DFT results

orthorhombic ordered Sn0.25Ge0.375Si0.375 (Amm2, #38) by DFT (LDA) -> polycrystalline shear modulus in the Voigt-Reuss-Hill approximation 48.52 GPa, Hill Young's modulus EH 118.6 GPa, ν (Hill average) 0.222, HV (empirical estimate) 7.327 GPa, longitudinal sound velocity vl (polycrystalline) 5.337 km s⁻¹, transverse elastic wave velocity in the polycrystal 3.189 km s⁻¹
Hf4C2SbTe (P-6m2) by rev-vdW-DF2 -> density of states within about 0.2 eV of the Fermi energy 0.337 states/eV per atom
orthorhombic ordered Hg0.5Zn0.5S (Pmn2_1, #31) by hybrid DFT (HSE06) -> computed min. direct gap 1.475 eV
rhombohedral Al5 N4 Sb1 (R3m, #160) by vdW-DF-cx (remark: doubtful: it includes the strain energy of another functional's geometry) -> heat of formation -1.13 eV atom⁻¹
rhombohedral Ge3 S6 Sb2 (R3m, #160) by hybrid DFT (HSE06) (remark: doubtful: it includes the strain energy of another functional's geometry) -> heat of formation -0.12 eV atom⁻¹
tetragonal Bi1 Ca1 Li1 (I4/mmm, #139), on the lattice of CaMgBi by PET-OMAD-S (machine-learned potential) (remark: without LO-TO splitting) -> ω_max(Γ) 277 cm⁻¹
trigonal Al4 As3 B2 Sb3 (P3m1, #156) by DFT (PBEsol) (remark: without LO-TO splitting) -> ω_max(Γ) 592 cm⁻¹
Mo3Cu (P2/m), on the lattice of Mo3Ag by DFT (PBEsol) -> minimum optical phonon frequency ω_min at the Γ point (imaginary modes negative) 65.06 cm⁻¹
hexagonal Mn3Ge, -2.25% uniaxial strain along [0001] by DFT (r2SCAN) -> minimum optical phonon frequency ω_min at the Γ point (imaginary modes negative) 109.8 cm⁻¹
monoclinic ordered GeS0.5Se1.5 (C2/m, #12) by rVV10 -> heat of formation -0.12 eV atom⁻¹
tetragonal La4 Se3 Sn1 (I4/mmm, #139) by hybrid DFT (HSE06) -> cell volume per atom 30.1 Å^3/atom
monoclinic La1 Lu1 Nb2 O8 (Cm, #8), -1% biaxial strain in the (001) plane by DFT (r2SCAN) (remark: without LO-TO splitting) -> ω_max(Γ) 863 cm⁻¹
orthorhombic Ba1 Cu1 La1 Se3 (Cmcm, #63) by hybrid DFT (HSE06) -> cell volume per atom 28.2 Å^3/atom
triclinic B3 Rb1 S5 (P1, #1), on the lattice of KB3S5 by DFT (PBEsol) -> static dielectric constant 6.1
monoclinic Pt1 Se8 Sn1 Ti2 (P2/m, #10) by optB86b-vdW (remark: doubtful: it includes the strain energy of another functional's geometry) -> heat of formation -0.68 eV atom⁻¹
cubic Sr1 Y1 Zn2 (Fm-3m, #225) by PET-OMat-S (machine-learned potential) -> bulk modulus K 42 GPa
orthorhombic Al1 B2 N3 (Cmc2_1, #36), +1% biaxial strain in the (001) plane by mBJ -> computed VBM–CBM gap 5.78 eV
orthorhombic Bi1 Ca2 Mg1 Sb1 (Cmc2_1, #36) by MS-B86bl -> computed min. direct gap 0.844 eV
orthorhombic Mo1 N2 Ta1 (Pmn2_1, #31) by DFT (r2SCAN) -> heat of formation -0.57 eV atom⁻¹
palmierite-type barium orthovanadate, -1.5% uniaxial strain along [1-100] by PET-OMAD-S (machine-learned potential) -> cell volume per atom 15.5 Å^3/atom; vs experiment: unstrained Ba3V2O8 (R-3m): volume = 15.79 Å³/atom (diffraction)
monoclinic ordered Mg0.5Cd0.5Te0.5S0.5 (Pm, #6), +1.8% shear strain between [001] and [010] by hybrid DFT (HSE06) (remark: without LO-TO splitting) -> ω_max(Γ) 331 cm⁻¹
tetragonal Ge1 Hf2 (I4/mcm, #140), -3% biaxial strain in the (001) plane by DFT (PBEsol) -> density of states within about 0.2 eV of the Fermi energy 0.508 states/eV per atom, strain energy per atom 33.60 meV atom⁻¹, average in-plane stress (σxx + σyy)/2 (tensile > 0) -9.195 GPa
tetragonal Ca1 Co2 Ge2 (I4/mmm, #139) by DFT (r2SCAN) (remark: without LO-TO splitting) -> ω_max(Γ) 305 cm⁻¹
rhombohedral Co1 Mg2 Zn3 (R-3m, #166) by HISS -> density of states within about 0.4 eV of the Fermi energy 0.375 states/eV per atom, polycrystalline shear modulus in the Voigt-Reuss-Hill approximation 52.00 GPa, Hill Young's modulus EH 131.0 GPa, elastic stiffness constant C11 152.1 GPa, elastic stiffness constant C12 70.41 GPa, elastic stiffness constant C13 45.04 GPa